MnFePtNi9 in Amm2, +1.5% uniaxial strain along [100] | PET-OMat-S (machine-learned potential) | energy relative to the unstrained cell: 1.118 meV/atom | uniaxial stress, positive in tension: 2.111 GPa
trigonal Ge3Si2C in #156, ε_biax = +1% in the (11-20) plane | DFT-PBEsol | density of states within about 0.2 eV of the Fermi level: 0.088 states/eV per atom | energy relative to the unstrained cell: 2.144 meV/atom | mean in-plane stress, positive in tension: 1.994 GPa
monoclinic lead cadmium sulfide PbCd2S3 in #9 | SevenNet-l3i5 (machine-learned potential) | volume: 29 Å³ per atom
PtNi5Si3 in Amm2, +2.4% biaxial strain in the (001) plane, other dimensions held | PET-OMat-S (machine-learned potential) (remark: doubtful: it relaxed to a cell whose proportions differ from the given one's by over 8%) | energy relative to the unstrained cell: 16.21 meV/atom | mean in-plane stress, positive in tension: 8.460 GPa
PdNb2S6 in C2/m | rev-vdW-DF2 | mean distance from the Nb site to its 5 nearest neighbours: 2.490 Å
MoSSe, two-dimensional (2D) nanosheet | DFT (r2SCAN) (remark: without LO-TO splitting) | highest zone-center phonon frequency: 379 cm⁻¹
tetragonal Mn2CoAu intermetallic in #123 | DFT-PBE (remark: not the ground state) | density of states within about 0.2 eV of the Fermi level: 0.471 states/eV per atom | mean Fermi velocity: 4.950 10⁵ m/s | spin polarisation near the Fermi level: -20.09 % | largest spin moment on one atom: 3.508 μB
MgZr3 in Pm-3m | EAM (force field) | shear modulus (Hill average): 33.04 GPa | Young's modulus (Hill average): 89.84 GPa | elastic constant C11: 128.1 GPa | elastic constant C12: 95.94 GPa | elastic constant C44: 53.28 GPa
hexagonal HfCoGa intermetallic in #189, ε_biax = -4.5% in the (10-10) plane | DFT (LDA) | density of states within about 0.2 eV of the Fermi level: 0.683 states/eV per atom
monoclinic scandium gallium aluminum selenide ScGa2AlSe6 in #8, under an applied pressure of 3 GPa | DFT-PBE | density: 4.875 g/cm³ | mean distance to the nearest neighbour: 2.426 Å | mean distance from the Se site to its first shell of neighbours: 2.575 Å
trigonal Sn3Ge2C in #156, ε_biax = -3.6% in the (0001) plane | optB88-vdW | volume: 23 Å³ per atom
In3Ga2P4As in R3m | DFT-PBE | mean electron effective mass: 0.03 electron masses
monoclinic lithium bismuth indium telluride LiBi8InTe14 in #10, under uniaxial strain of -1.5% in the [010] direction | PBE+D3(BJ) | energy relative to the unstrained cell: 1.131 meV/atom | uniaxial stress, positive in tension: -0.731 GPa
rhombohedral europium zinc telluride EuZnTe2 in #166 | LDA (VWN) (remark: doubtful) | density of states within about 0.2 eV of the Fermi level: 0.813 states/eV per atom | spin polarisation near the Fermi level: 85.46 %
tetragonal potassium lanthanum titanium oxide KLaTi2O6 in #123, ε_biax = -1% in the (001) plane | PET-OMAD-S (machine-learned potential) | volume: 12 Å³ per atom
PbZnSSe in P-6m2 | rev-vdW-DF2 | density: 5.423 g/cm³ | mean distance to the nearest neighbour: 2.535 Å | lattice constant a: 3.927 Å | lattice constant c: 17.59 Å | mean distance from the Pb site to its 3 nearest neighbours: 2.791 Å
hexagonal RbPb2PBr2 in #187, (0001)-plane biaxial strain: +2%, cell clamped out of plane | DFT-PBEsol (remark: doubtful: the gap is so narrow that the bands may be crossed or inverted) | calculated smallest direct gap: 0.105 eV
monoclinic yttrium lutetium tantalum oxide YLuTa2O8 in #5, ε_biax = +2.4% in the (001) plane | mBJ | calculated band gap: 5.4 eV
Co4B3 in C2/c | PET-OMat-S (machine-learned potential) | bulk modulus: 260 GPa
In4TeSe2S in P3m1, P3m1 order with 12% unlike pairs | PBE+D4 | energy relative to the P3m1 order with 25% unlike pairs: 0.323 meV/atom
tetragonal AlTaO4 (aluminum orthotantalate) in #119 | MACE-MPA-0 (machine-learned potential) (remark: without LO-TO splitting) | highest zone-center phonon frequency: 702 cm⁻¹
hexagonal tantalum niobium vanadium nitride TaNbVN3 in #187, P-6m2 ordered phase, 14% dissimilar pairs | revPBE | density of states within about 0.4 eV of the Fermi level: 0.139 states/eV per atom
monoclinic SnSiO4 in #12 | DFT-PBEsol | lowest optical phonon at the zone centre (negative if imaginary): -80.22 cm⁻¹
rhombohedral RuRh intermetallic in #166, ε_biax = -1.5% in the (11-20) plane | revTPSS | mean Fermi velocity: 6.238 10⁵ m/s | mean in-plane stress, positive in tension: -11.19 GPa
tetragonal WHfCN in #123, in the TiHfCN lattice | MS2 | density of states within about 0.2 eV of the Fermi level: 0.492 states/eV per atom | mean Fermi velocity: 6.467 10⁵ m/s
C15 ZrZn2 in Fd-3m | DFT (r2SCAN) | bulk modulus: 113 GPa
tetragonal InSb (indium monoantimonide) in #123, under an applied pressure of 1.5 GPa | PET-MAD-S 1.6 (machine-learned potential) | volume: 28 Å³ per atom [measured: InSb (F-43m) at ambient pressure: volume 33.85 Å³/atom (diffraction)]
orthorhombic hafnium tin oxide HfSn3O8 in #21 | DFT (r2SCAN) | density: 6.670 g/cm³ | mean distance to the nearest neighbour: 2.053 Å | lattice constant a: 5.635 Å | lattice constant b: 10.39 Å | lattice constant c: 5.635 Å | mean distance from the Sn site to its 6 nearest neighbours: 2.066 Å
rock salt germanium(II) sulfide in #225, under an applied pressure of 7.5 GPa | PET-OMat-S (machine-learned potential) | volume: 18 Å³ per atom [measured: GeS (Pnma) at ambient pressure: volume 20.54 Å³/atom (diffraction)]
monoclinic lutetium gallium oxide LuGa3O6 in #8, (010)-plane biaxial strain: +2.4%, cell clamped out of plane | DFT-PBE (remark: doubtful) | hole mass (harmonic mean over directions): 4.648 m_e
trigonal Ti2S3Se in #156, ε_biax = -2.4% in the (0001) plane | PBE+D3(BJ) | volume: 18 Å³ per atom
monoclinic Ga4Al4As7Sb in #6 | DFT-PBEsol | volume: 24 Å³ per atom